First-principles data

CeSb (space group #225), (001) plane strained biaxially by +2%; TPSS; total magnetic moment per atom 0.4 μB/atom [expt.: unstrained CeSb (field-aligned paramagnetic phase above the 1/3 plateau, Fm-3m): saturation moment per atom = 1 μB (single crystal, SQUID magnetometry)]
MnAu (space group Pm-3m), on the lattice of MnZn; GGA-PBE; total magnetic moment per atom 0.0 μB/atom
hexagonal Re1 Se8 W3 (space group P-6m2), +0.8% strain applied along the [11-20] axis; PBE+D3(BJ); total magnetic moment per atom 0.0 μB/atom
CdMnCl<sub>4</sub>, sheet, under an in-plane biaxial strain of +2.4%; GGA-PBEsol; total magnetic moment per atom 0.8 μB/atom
Co2Ge (space group Pnma), -2.25% uniaxial strain along [100]; GGA-PBEsol; total magnetic moment per atom 0.4 μB/atom
CrTi<sub>6</sub>C<sub>4</sub>Al (space group #187); GGA-PBEsol; total magnetic moment per atom 0.2 μB/atom
Cr<sub>2</sub>S<sub>3</sub> (space group #148); PBEsol+U; total magnetic moment per atom 0.0 μB/atom
Mn<sub>2</sub>CoNiP<sub>2</sub> (space group #11), strained +4.5% in shear between [001] and [010]; vdW-DF-cx; total magnetic moment per atom 0.8 μB/atom
In<sub>2</sub>MnFeO<sub>6</sub> (space group #187), (0001) plane strained biaxially by +1.5%; GGA-PBEsol; total magnetic moment per atom 0.9 μB/atom
Hf<sub>3</sub>V<sub>2</sub> (space group #156), cell parameters taken from Hf<sub>3</sub>Ta<sub>2</sub>; GGA-PBEsol; total magnetic moment per atom 0.4 μB/atom
Cs<sub>2</sub>Ti<sub>4</sub>Cr<sub>2</sub>O<sub>13</sub> (space group #12); r²SCAN; total magnetic moment per atom 0.2 μB/atom
Hf<sub>2</sub>TiVO<sub>8</sub> (space group #8), (100) plane strained biaxially by +2%; r²SCAN; total magnetic moment per atom 0.1 μB/atom
VWSe<sub>4</sub> (space group #65); LDA; total magnetic moment per atom 0.1 μB/atom
Co2Pd2Ni (space group R3m); GGA-PBEsol; total magnetic moment per atom 0.9 μB/atom
VSSe (space group #187); LDA; total magnetic moment per atom 0.0 μB/atom
VO<sub>2</sub> (space group #139); GGA-PBEsol; total magnetic moment per atom 0.3 μB/atom
L12 Ni<sub>3</sub>Fe, biaxially strained by -4.5% in the (001) plane, cell otherwise fixed; r²SCAN; total magnetic moment per atom 1.3 μB/atom [expt.: unstrained Fe0.25Ni0.75 (Pm-3m): saturation moment per atom = 1.22 μB (single crystal, 300 K, atomically ordered, volume magnetization)]
4H-SrMnO<sub>3</sub>; HSE03 (remark: not the ground state); total magnetic moment per atom 0.6 μB/atom
CsGe<sub>3</sub>VO<sub>9</sub> (space group #188); PBE+U; total magnetic moment per atom 0.0 μB/atom
EuRu<sub>2</sub>BP (space group #63); PBE+U; total magnetic moment per atom 1.4 μB/atom
Ba<sub>2</sub>HfCrO<sub>6</sub> (space group #123); LDA; total magnetic moment per atom 0.2 μB/atom
CrPdOSe (space group #6), uniaxial [100] strain of +3%; GGA-PBEsol; total magnetic moment per atom 0.0 μB/atom
Mn<sub>2</sub>Te<sub>3</sub> (space group #167), (0001) plane strained biaxially by -0.8%; GGA-PBEsol; total magnetic moment per atom 0.0 μB/atom
EuPd<sub>2</sub>Ga (space group #62); PBE+U; total magnetic moment per atom 1.8 μB/atom
CsCrCl<sub>3</sub> (space group #194); GGA-PBEsol; total magnetic moment per atom 0.8 μB/atom
GeMnFe<sub>3</sub>O<sub>7</sub> (space group #173); PBE+U; total magnetic moment per atom 0.0 μB/atom
MnCu<sub>7</sub>Sb<sub>4</sub> (space group #38), uniaxial [001] strain of +1%; GGA-PBE; total magnetic moment per atom 0.3 μB/atom
LiVF<sub>4</sub> (space group #109), (100) plane strained biaxially by +1.2%; GGA-PBEsol; total magnetic moment per atom 0.3 μB/atom
Rb<sub>2</sub>SrCo<sub>2</sub>F<sub>8</sub> (space group #166); r²SCAN; total magnetic moment per atom 0.5 μB/atom
Ni<sub>3</sub>Cu (space group #139), uniaxial [110] strain of -1.5%; GGA-PBE; total magnetic moment per atom 0.4 μB/atom
AgCrO<sub>2</sub> (space group #12), (010) plane strained biaxially by +0.75%; GGA-PBEsol; total magnetic moment per atom 0.0 μB/atom
hexagonal FeGe (space group P6/mmm), +2.4% shear strain between [0001] and [1-100]; WC; total magnetic moment per atom 0.6 μB/atom [expt.: unstrained FeGe (cubic B20, P213): saturation moment per atom = 0.5 μB]